With RPBE, we obtain for B1 VC ((001) plane strained biaxially by +1.6%) a volume of 9.4 Å³ per atom. In the lab, unstrained VC (Fm-3m) shows a volume of 9.14 Å³/atom (diffraction).

Calculations on ReSSe (space group P-3m1) with LDA (VWN) yield a density of states within about 0.2 eV of the Fermi level of 0.629 states/eV per atom.

Calculations on ScInGaAlO<sub>6</sub> (space group R3) with BLYP yield a calculated band gap of 3.20 eV.

With HSE, we obtain for Pb2SeTe (space group Imma) (remark: doubtful: it includes the strain energy of another functional's geometry) an energy relative to the R-3m order of 13.16 meV/atom.

Calculations on Mg<sub>9</sub>Sm<sub>11</sub>Fe<sub>4</sub> (space group Cmmm) with GGA-PBE yield a formation energy of 0.00 eV per atom.

Calculations on K<sub>5</sub>AgS<sub>3</sub> (space group P-62m) with PET-OMat-S (machine-learned potential) yield a volume of 33.9 Å³ per atom.

With MACE-MPA-0 (machine-learned potential), we obtain for LaNiInGa (space group Cmmm) a volume of 22.2 Å³ per atom.

With mBJ, we obtain for GeSiS2Se2 (space group C2) (C2 order with 50% unlike pairs) a calculated band gap of 2.49 eV.

With SevenNet-0 (machine-learned potential), we obtain for Mg<sub>2</sub>Sb (space group Fm-3m) a formation energy of -0.25 eV per atom.

Calculations on MoAg (space group Cmmm) ((001) biaxial strain, ε<sub>∥</sub> = +1.6%, ε<sub>⊥</sub> = 0) with GGA-PBEsol yield a mean distance to the nearest neighbour of 2.681 Å, a shortest distance from Ag to its first shell of neighbours of 2.681 Å and a longest distance from Ag to its first shell of neighbours of 2.947 Å.

With GGA-PBE, we obtain for Cu<sub>2</sub>GaAlO<sub>4</sub> (space group C2/m) a shear modulus (Hill average) of 67.47 GPa, a Young's modulus (Hill average) of 177.1 GPa, a transverse speed of sound in a polycrystal of 3.501 km/s and an elastic Debye temperature of 526.8 K.

With GGA-PBE, we obtain for Pb<sub>2</sub>Ti<sub>2</sub>P<sub>3</sub>Cl<sub>3</sub> (space group P-6m2) (at 0.5 GPa) a change in volume of -1.155 %.

Calculations on a free-standing 2D crystal of In<sub>6</sub>Se<sub>5</sub>S (+2% uniaxial strain along the shortest lattice vector) with r2SCAN+D3(BJ) yield an electron effective mass of 0.20 electron masses.

Calculations on a free-standing 2D crystal of MoHfS<sub>4</sub> (constrained to the MoReS<sub>4</sub> lattice) with r²SCAN yield a density of states within about 0.2 eV of the Fermi level of 0.406 states/eV per atom.

With PET-OMat-S (machine-learned potential), we obtain for PbSiGe<sub>2</sub> (space group P3m1) a bulk modulus of 47 GPa.

Calculations on rock-salt ZrN (space group Fm-3m) with PET-OMat-S (machine-learned potential) yield a bulk modulus of 239 GPa. As measured, it has a bulk modulus of 248 GPa.

With optB88-vdW, we obtain for TaWIr<sub>2</sub> (space group P4/mmm) a density of states within about 0.2 eV of the Fermi level of 0.651 states/eV per atom and a mean Fermi velocity of 6.089 10⁵ m/s.

With LDA, we obtain for cubic CoGe (at 20 GPa) (remark: without LO-TO splitting) a highest zone-center phonon of 345 cm⁻¹.

Calculations on MgMnTe<sub>2</sub> (space group P3m1) with PET-OMat-S+D3(BJ) (machine-learned potential) (remark: not the ground state) yield a formation energy of -0.43 eV per atom.

With optB88-vdW, we obtain for ScBN<sub>2</sub> (space group P3m1) a hole mass (harmonic mean over directions) of 1.125 m_e.

With PBE+D3(BJ), we obtain for NbSTe (space group P-6m2) (+1.2% shear strain between [1-100] and [0001]) a density of states within about 0.2 eV of the Fermi level of 1.159 states/eV per atom, an energy relative to the unstrained cell of 0.134 meV/atom and a shear stress of 0.163 GPa.

Calculations on Al2PAs (space group Pmn21) with r2SCAN+D3(BJ)-ATM (remark: without LO-TO splitting) yield a highest zone-center phonon of 438 cm⁻¹.

With HSE, we obtain for ScNbO<sub>4</sub> (space group P-4m2) a calculated smallest direct gap of 3.580 eV. Experiment gives ScNbO4 (monoclinic wolframite-type, P2/c) a band gap of 4.8 eV (powder, UV-vis diffuse reflectance).

Calculations on CuH<sub>4</sub>BiO<sub>4</sub> (space group P2/m) with PBE+D3(BJ) yield a formation energy of -0.83 eV per atom.

Calculations on CrTiHfN<sub>3</sub> (space group I4mm) with MACE-MPA-0 (machine-learned potential) yield a formation energy of -1.35 eV per atom.

Calculations on Cs2HgCl4 (space group P21) (+1.6% biaxial strain in the (010) plane) with PBEsol+D3(BJ) (remark: doubtful: it relaxed to a cell whose proportions differ from the given one's by over 8%) yield a calculated smallest direct gap of 2.775 eV.

Calculations on La3Fe5SnO14 (space group P321) with r²SCAN yield a magnetic moment of 0.22 μB per atom.

Calculations on Ba<sub>2</sub>SrTi<sub>3</sub>O<sub>9</sub> (space group Cmmm) (at 20 GPa) with r²SCAN yield a volume of 11.4 Å³ per atom.

With GGA-PBE, we obtain for beta-Sn3N4 (space group P63/m) (remark: doubtful) an elastic constant C44 of 36.45 GPa, a Poisson's ratio (Hill average) of 0.339, a Vickers hardness (empirical estimate) of 5.597 GPa, a longitudinal speed of sound in a polycrystal of 5.199 km/s, a transverse speed of sound in a polycrystal of 2.569 km/s and an elastic Debye temperature of 331.3 K. As measured, Sn3N4 (Fd-3m) has a nanoindentation hardness of 13 GPa (polycrystal, load 0.003 N, nanoindentation).

Calculations on PbTiO<sub>3</sub> (space group Amm2) ((001) biaxial strain, ε<sub>∥</sub> = +2%, ε<sub>⊥</sub> = 0) with GLLB-SC yield a calculated band gap of 3.87 eV.

With PET-OMat-S (machine-learned potential), we obtain for SiSe<sub>2</sub> (space group Pa-3) (remark: doubtful: it includes the strain energy of another functional's geometry) an energy relative to the Ibam structure of 453.5 meV/atom.

Calculations on Ba<sub>2</sub>ZrTiO<sub>6</sub> (space group Pmm2) (at 9 GPa) with GGA-PBE yield a lattice constant a of 4.069 Å, a lattice constant b of 8.048 Å, a lattice constant c of 4.107 Å, a density of 6.293 g/cm³, a mean distance to the nearest neighbour of 2.127 Å and a shortest distance from O to its first shell of neighbours of 1.839 Å.